Calculated properties

formula & symmetry & case & expt. & method & remark & result \\
\hline
VSnS4 & P3m1 & -0.5% biaxial strain in the (0001) plane & - & PBE+D3(BJ) & - & maximum atom-resolved spin moment 1.103 μ_B; strain energy per atom 0.577 meV/atom; half-trace of the in-plane stress tensor (compression negative) -0.840 GPa \\
orthorhombic MgFeCr$_{4}$O$_{8}$ & Imm2, no. 44 & [100] axis strained uniaxially by +0.75% & - & GGA-PBE & - & maximum atom-resolved spin moment 3.431 μ_B; strain energy per atom 0.290 meV/atom; tension-positive uniaxial stress 1.440 GPa \\
tetragonal Cr$_{2}$Co$_{4}$Ta$_{2}$Si$_{7}$ & I4/mmm, no. 139 & - & - & GGA-PBE & - & maximum atom-resolved spin moment 1.280 μ_B \\
monoclinic gadolinium tantalate & P2/c, no. 13 & - & - & GGA-PBEsol & - & maximum atom-resolved spin moment 6.784 μ_B \\
monoclinic manganese phosphorus trisulfide & C2/m, no. 12 & [100] axis strained uniaxially by -1.5% & unstrained MnPS3 (C2/m): ordered moment 4.43 μB (for Mn, by neutron diffraction) & rev-vdW-DF2 & - & maximum atom-resolved spin moment 4.145 μ_B; strain energy per atom 1.329 meV/atom; tension-positive uniaxial stress -1.338 GPa \\
ZnMnO2 & C2/m & - & - & BLYP & - & maximum atom-resolved spin moment 4.468 μ_B \\
orthorhombic Tl$_{2}$ZnFeF$_{7}$ & Imma, no. 74 & - & - & r2SCAN meta-GGA & - & maximum atom-resolved spin moment 4.270 μ_B \\
NaCrO2 & C2/m & - & - & DFT-LDA & - & maximum atom-resolved spin moment 2.571 μ_B \\
cubic Gd$_{2}$RuMnO$_{6}$ & Fm$\bar{3}$m, no. 225 & - & - & PBE+U & - & maximum atom-resolved spin moment 6.854 μ_B \\
monoclinic Sb$_{2}$RuFeO$_{6}$ & C2/m, no. 12 & pressure: 10 GPa & - & GGA-PBE & doubtful & maximum atom-resolved spin moment 1.960 μ_B \\
tetragonal Ba$_{2}$CoBiO$_{6}$ & I4/mmm, no. 139 & - & - & r2SCAN meta-GGA & - & maximum atom-resolved spin moment 2.830 μ_B \\
hexagonal HfFePd & P$\bar{6}$2c, no. 190 & - & - & GGA-PBE & - & maximum atom-resolved spin moment 2.520 μ_B \\